Computed values

Q: What does GW (G0W0 from PBE) give for α-quartz SiO2 (P3121) (at a pressure of 20 GPa)?
A: The calculated smallest direct gap is 9.646 eV.
In the lab, SiO2 (P42/mnm) at ambient pressure shows an optical gap of 8.75 eV (single crystal, 290 K, optical absorption threshold).